{"formula": "Tl₂Al₂SSe₃", "sg": "P3m1, #156", "case": "-3% biaxial strain in the (0001) plane", "xc": "evGW0@r²SCAN", "calculated VBM–CBM gap [eV]": 0.42}
{"formula": "Zn₆CdPd₂", "sg": "P-62m, #189", "xc": "rev-vdW-DF2", "calculated VBM–CBM gap [eV]": 0.00}
{"formula": "Cd₃MgS₄", "sg": "P-43m, #215", "case": "-2.4% biaxial strain in the (001) plane", "xc": "DD-PBE0", "calculated VBM–CBM gap [eV]": 2.95}
{"formula": "Ba2HFI2", "sg": "P-4m2", "case": "+0.8% uniaxial strain along [110]", "xc": "optPBE-vdW", "calculated VBM–CBM gap [eV]": 3.73}
{"formula": "ZnV₂N", "sg": "R-3m, #166", "xc": "HSE12s", "calculated VBM–CBM gap [eV]": 0.00}
{"formula": "Sc₂SiGeTe₆", "sg": "R3, #146", "xc": "LDA (VWN)", "calculated VBM–CBM gap [eV]": 0.49}
{"formula": "AlNiF₆", "sg": "C2/m, #12", "case": "on the lattice of PtAlF6", "xc": "rVV10", "remark": "doubtful: two programs disagree under rVV10", "calculated VBM–CBM gap [eV]": 0.61}
{"formula": "In₂Al₅P₃Bi₄", "sg": "R3m, #160", "case": "on the lattice of In2Al5P3Sb4", "xc": "vdW-DF3-opt2", "calculated VBM–CBM gap [eV]": 0.00}
{"formula": "AgAlSe2", "sg": "P3m1", "observed": "AgAlSe2 (chalcopyrite, I-42d): band gap 2.55 eV", "xc": "evGW0@r²SCAN", "calculated VBM–CBM gap [eV]": 2.06}
{"formula": "ZrAg₂Cl₆", "sg": "R-3, #148", "case": "+2% biaxial strain in the (0001) plane", "xc": "M08-SO", "calculated VBM–CBM gap [eV]": 6.98}
{"formula": "TlLiCl₂", "sg": "Cmcm, #63", "case": "+3% biaxial strain in the (010) plane", "xc": "sX-LDA", "calculated VBM–CBM gap [eV]": 3.92}
{"formula": "ZnCu₂I₄", "sg": "I-42m, #121", "observed": "ZnCu2I4 (I-42m): band gap 3.1 eV (film, optical absorption)", "xc": "MS2", "calculated VBM–CBM gap [eV]": 1.90}
{"formula": "Mg₄SeTe₃", "sg": "I-42m, #121", "xc": "evGW@r²SCAN", "calculated VBM–CBM gap [eV]": 4.02}
{"formula": "Hf₃Fe₂MnSb₆", "sg": "P-31m, #162", "xc": "HSE", "calculated VBM–CBM gap [eV]": 0.00}
{"formula": "Ga₂Al₄P₃Bi₃", "sg": "P-4m2, #115", "xc": "M06-2X", "calculated VBM–CBM gap [eV]": 2.67}
{"formula": "SnPbTeSe", "sg": "P2₁/m, #11", "xc": "GGA-PBEsol", "remark": "doubtful: the gap is so narrow that the bands may be crossed or inverted", "calculated VBM–CBM gap [eV]": 0.05}